## ScIn3O6 (P-3m1), +1.6% uniaxial deformation along [11-20], cell otherwise fixed
SevenNet-0+D3(BJ) (machine-learned potential) results
energy relative to the unstrained cell: 2.454 meV/atom
uniaxial stress, positive in tension: 3.587 GPa

## GaAl2N3 (I-4m2)
PBEsol+D3(BJ) results
volume: 10.7 Å³ per atom

## Ga2ScN3 (P63mc), [11-20] axis strained uniaxially by +0.8%
DFT-PBE results
mean transverse strain: -0.223 %

## orthorhombic magnesium germanium nitride (Pna21), under biaxial strain of -1.5% in the (001) plane
PBEsol+D3 results
calculated smallest direct gap: 2.837 eV
expt.: MgGeN2 (Pna21): band gap 4.28 eV (film, optical transmittance)

## GeBi2Sb2Te7 (P3m1)
rVV10 results
volume: 33.9 Å³ per atom

## MoSSe (P63mc), [1-100] axis strained uniaxially by +1.6%
PBE+D3(BJ) results
lattice constant a: 3.248 Å
lattice constant c: 12.34 Å
density: 6.158 g/cm³
mean distance to the nearest neighbour: 2.444 Å
shortest distance from Mo to its first shell of neighbours: 2.404 Å
longest distance from Mo to its first shell of neighbours: 2.537 Å

## ThTi2O6 (C2/c), +0.5% uniaxial strain along [010]
DFT-PBEsol results
hole mass (harmonic mean over directions): 2.280 m_e
energy relative to the unstrained cell: 0.175 meV/atom
uniaxial stress, positive in tension: 0.859 GPa

## scandium phosphate (I-4)
PET-OMAD-S (machine-learned potential) results
lowest optical phonon at the zone centre (negative if imaginary): 38.43 cm⁻¹

## CeLaTa2Te2 (P4mm)
DFT-PBE results
density of states within about 0.2 eV of the Fermi level: 1.586 states/eV per atom

## CoMg2 (P-3m1)
PET-OMat-S (machine-learned potential) results
bulk modulus: 55 GPa

## K2Mn3Ge5O14 (P-1)
PBE+U results
largest spin moment on one atom: 4.590 μB

## ordered Hf0.5Ti0.5O2 (I-4m2), under biaxial strain of +1.5% in the (110) plane
DFT-PBE results
remark: doubtful
hole mass (harmonic mean over directions): 3.012 m_e

## Zr8CN7 (C2/m), [100] axis strained uniaxially by +1.2%
optB88-vdW results
calculated band gap: 0.00 eV

## Mg2CdZnO4 (R-3m)
DFT-PBEsol results
shear modulus (Hill average): 76.34 GPa
Young's modulus (Hill average): 197.8 GPa
elastic constant C11: 271.7 GPa
elastic constant C12: 106.4 GPa
elastic constant C13: 98.75 GPa

## TiS2 (P-3m1), +2.4% uniaxial strain along [1-100], other dimensions held
PBE+D3(BJ) results
lowest optical phonon at the zone centre (negative if imaginary): 149.1 cm⁻¹

## Pb2Ti2P3F3 (Pmmm)
DFT-PBE results
density of states within about 0.2 eV of the Fermi level: 0.460 states/eV per atom

## ditantalum silicide (I4/mcm), under biaxial strain of +2% in the (100) plane, other dimensions fixed
DFT-PBEsol results
density of states at the Fermi level: 0.525 states/eV per atom

## GeSi5 (I-4m2), under biaxial strain of -2.25% in the (001) plane, other dimensions fixed
DFT-PBE results
calculated smallest direct gap: 0.629 eV

## Y4InN5 (R-3m)
DFT-r2SCAN results
hole mass (harmonic mean over directions): 0.476 m_e

## TaRu2Al (P4/mmm), [100] axis strained uniaxially by +0.75%
PET-OMAD-S (machine-learned potential) results
energy relative to the unstrained cell: 0.759 meV/atom
uniaxial stress, positive in tension: 2.303 GPa

## ScPb2TaO6 (Amm2), +1% uniaxial deformation along [001], cell otherwise fixed
DFT-PBEsol results
mean distance to the nearest neighbour: 2.040 Å
shortest distance from Ta to its first shell of neighbours: 1.888 Å
longest distance from Ta to its first shell of neighbours: 1.960 Å

## ScCu2GaO4 (C2/m)
SevenNet-0+D3(BJ) (machine-learned potential) results
lowest optical phonon at the zone centre (negative if imaginary): 83.98 cm⁻¹

## AgAlTe2 (I-42d)
HSE06@PBE results
calculated smallest direct gap: 1.857 eV
expt.: band gap 2.2 eV (chalcopyrite)

## GeC3O8 (C2), [100] axis strained uniaxially by +2%
DFT-PBEsol results
electron effective mass: 0.87 electron masses

## Cu2ScAlO4 (P-3m1)
revPBE results
lowest optical phonon at the zone centre (negative if imaginary): 45.56 cm⁻¹

## Sc3TiN4 (Pm-3m)
DFT (LDA) results
lattice constant a: 4.362 Å
density: 4.776 g/cm³
mean distance to the nearest neighbour: 2.181 Å

## K2Sb2Al2O7 (P-3m1), strained +2.4% in shear between [1-100] and [0001]
r²SCAN+D3(BJ)-ATM results
energy relative to the unstrained cell: 0.408 meV/atom
shear stress: 0.325 GPa

## BaAl2HfO6 (R32)
DFT-PBE results
remark: doubtful: it includes the strain energy of another functional's geometry
formation energy: -2.85 eV per atom

## Si2Bi2O (I4/mmm), at 1 GPa
DFT-PBE results
calculated band gap: 0.00 eV

## LuCl3 (P63/m)
DFT-PBEsol results
lowest optical phonon at the zone centre (negative if imaginary): 42.22 cm⁻¹
mean electronic relative permittivity: 3.806
long-wavelength refractive index (mean over directions): 1.951
birefringence (extraordinary less ordinary index): 0.138

## LiNbO3-type zinc metastannate (R3c)
SevenNet-l3i5 (machine-learned potential) results
energy relative to the C2/m structure: -15.38 meV/atom

## CaCd2 (P6/mmm)
DFT-PBEsol results
density of states within about 0.4 eV of the Fermi level: 0.568 states/eV per atom
highest zone-centre vibration of the computed cell: 193.7 cm⁻¹